## orthorhombic cesium holmium cadmium telluride (CsHoCdTe₃) (Cmcm)
HSE06 results
remark: 4f levels left out
calculated smallest direct gap: 2.26 eV
calculated E_g (with SOC): 1.95 eV

## orthorhombic lithium strontium nitride (LiSrN) (Pnma)
HSE06 results
calculated smallest direct gap: 1.66 eV
calculated E_g (with SOC): 1.63 eV

## orthorhombic rubidium niobium arsenide (Rb₇NbAs₄) (Pmn2₁)
HSE06 results
calculated smallest direct gap: 1.67 eV
experiment: band gap 1.8 eV

## Ga2TeS2 (Cc)
HSE06 results
calculated smallest direct gap: 1.38 eV
calculated E_g (with SOC): 1.31 eV

## tetragonal AgCuHgSnS₄ (I4̄)
HSE06 results
calculated smallest direct gap: 0.75 eV
calculated E_g (with SOC): 0.72 eV

## Ge5Te6 (C2/m)
HSE06 results
calculated smallest direct gap: 0.68 eV

## rhombohedral potassium scandium selenide (KScSe₂) (R3̄m)
HSE06 results
calculated smallest direct gap: 3.11 eV

## tetragonal rubidium strontium niobium oxide (RbSr₂Nb₃O₁₀) (P4/mmm)
HSE06 results
calculated smallest direct gap: 3.35 eV

## trigonal SrGe₄O₉ (P321)
HSE06 results
calculated smallest direct gap: 5.21 eV
calculated E_g (with SOC): 5.21 eV

## trigonal PbNiIO₆ (P312)
HSE06 results
calculated smallest direct gap: 1.95 eV
ρ_calc: 6.62 g/cm³
energy above the convex hull of competing phases: 1 meV per atom

## orthorhombic NaTiO(BO₃) (Pnma)
HSE06 results
calculated smallest direct gap: 3.62 eV

## ZrCuSiAs-type LaZnAsO
HSE06 results
calculated smallest direct gap: 1.31 eV
calculated E_g (with SOC): 1.19 eV
experiment: band gap 1.5 eV (tetragonal ZrCuSiAs-type, quoted from earlier work)

## rhombohedral mercury zinc selenide (Hg₄ZnSe₅) (R3m)
HSE06 results
calculated smallest direct gap: 0.10 eV
calculated E_g (with SOC): 0.00 eV

## triclinic lithium nickel tin oxide (Li₅Ni₃Sn₂O₁₀) (P1)
HSE06 results
calculated smallest direct gap: 2.62 eV
ρ_calc: 5.38 g/cm³
energy above the convex hull of competing phases: 13 meV per atom

## tetragonal AgCuHgSiS₄ (I4̄)
HSE06 results
calculated smallest direct gap: 1.50 eV
calculated E_g (with SOC): 1.49 eV

## rhombohedral ZnNiGe₂O₆ (R3)
HSE06 results
calculated smallest direct gap: 4.65 eV
ρ_calc: 6.24 g/cm³
energy above the convex hull of competing phases: 45 meV per atom